{"compound": "vanadium dioxide", "space_group": "I41/amd, tetragonal", "method": "LDA+U", "twist of the spin spiral, by the generalised Bloch theorem [° per nm]": 0}
{"compound": "Mg2Ga2PN5", "space_group": "Cc", "method": "r²SCAN+rVV10", "density [g/cm³]": 4.35, "cohesive energy [eV/atom]": 4.70}
{"compound": "La21Mn8Sn7C12", "space_group": "Fm-3m, cubic", "method": "r²SCAN", "remark": "the magnetic order is undecided", "largest atomic moment [μB]": 2.17, "magnetisation [T]": 0.00, "size of the spin polarisation at Fermi level [%]": 0.00, "lead of parallel spins over the best other order [meV per magnetic atom]": -13}
{"compound": "Mg3MoN4", "space_group": "P2/c", "method": "DD-RSH-CAM with spin-orbit coupling", "calculated excess of the least direct gap over the band gap by DD-RSH-CAM [eV]": 0.26}
{"compound": "Zr5B3", "space_group": "P-6m2, hexagonal", "method": "r²SCAN", "volume [Å³ per atom]": 16}
{"compound": "ThBe2C2", "space_group": "I4/mcm, tetragonal", "method": "r²SCAN", "density [g/cm³]": 7.46, "cohesive energy [eV/atom]": 6.07, "states at Fermi level [per eV per atom]": 0.051}
{"compound": "NaV4O8", "space_group": "I-4, tetragonal", "system": "element: Na", "method": "r²SCAN", "mean binding energy of the Na [eV]": 2.89, "mean voltage for removing all the Na [V]": 2.89, "swelling with the Na, against the emptied crystal [%]": 0.2, "energy above rivals with all the Na removed [meV per atom]": 72, "largest strain on taking out all its Na [%]": 0.1}
{"compound": "Cu2MgSiTe3S", "space_group": "Cm, monoclinic", "method": "HSE06", "calculated band gap [eV]": 1.7}
{"compound": "Sr2Co2N3", "space_group": "Pmmm, orthorhombic", "method": "r²SCAN", "volume [Å³ per atom]": 15}
{"compound": "Mg3Co4Ge3", "space_group": "I4/mmm, tetragonal", "method": "r²SCAN", "remark": "the magnetic order is undecided", "net moment [μB per atom]": 0.0}
{"compound": "CuFeGaRhO5", "space_group": "P3m1", "method": "HSE06+D3", "calculated band gap [eV]": 1.6}
{"compound": "BaGa4O7", "space_group": "Pm, monoclinic", "method": "r²SCAN", "net moment [μB per atom]": 0.0}
{"compound": "Sc7Zr3S12", "space_group": "P-3, trigonal", "method": "r²SCAN+rVV10", "energy of formation [eV per atom]": -2.1}
{"compound": "C5H4", "space_group": "P21/m, monoclinic", "system": "scheme: MBD, parts: chains", "method": "HSE06+MBD (on r²SCAN+rVV10's structures)", "binding energy of chains in HSE06+MBD [meV/Å]": 298}
{"compound": "TaMoO", "space_group": "Pmn21, orthorhombic", "method": "r²SCAN", "energy of formation [eV per atom]": -1.3}
{"compound": "BaIn2BiSb", "space_group": "R-3m", "method": "r²SCAN+rVV10", "bulk modulus [GPa]": 38}
{"compound": "InVO4", "space_group": "Cmcm", "system": "(112) surface", "method": "r²SCAN", "surface energy [J/m²]": 0.8}
{"compound": "La2NiAl7", "space_group": "I41md", "method": "r²SCAN", "density [g/cm³]": 4.33, "energy above competing phases [meV/atom]": 13, "cohesive energy [eV/atom]": 4.30, "states at Fermi level [per eV per atom]": 0.21}
{"compound": "Mg4Ni3Mn5O16", "space_group": "P2/m, monoclinic", "method": "r²SCAN+U", "density [g/cm³]": 4.58, "energy above competing phases [meV/atom]": 35}
{"compound": "In2O3", "space_group": "C2/m", "system": "no spin", "method": "r²SCAN", "energy of formation [eV per atom]": -1.8, "lab value": "In2O3 (Ia-3): formation enthalpy -925.8 kJ/mol (298 K, Kubaschewski thermochemical tables)"}
{"compound": "SiS2-type beryllium chloride", "method": "derived from diffusion Monte Carlo on cohesion (with LDA's fixed nodes) and from the RPA on formation and cohesion (on r²SCAN's orbitals)", "shortfall of the RPA's cohesive energy [eV per atom]": 0.20}
{"compound": "WReC2", "space_group": "R-3m, rhombohedral", "method": "r²SCAN", "shear modulus [GPa]": 183, "Young's modulus [GPa]": 464}
{"compound": "ZrOs8B", "space_group": "P-31m, trigonal", "method": "r²SCAN", "bulk modulus [GPa]": 342}
{"compound": "CsFeO2", "space_group": "P21/c", "method": "r²SCAN+U", "bulk modulus [GPa]": 41}